Computed values

1. Cu2CdSiSe4 (I-4): r²SCAN mean atomic volume 22.5 Å³/atom
2. NaCdAs (Pnma): GGA-PBE mean atomic volume 23.4 Å³/atom [observed: volume = 22.71 Å³/atom (diffraction)]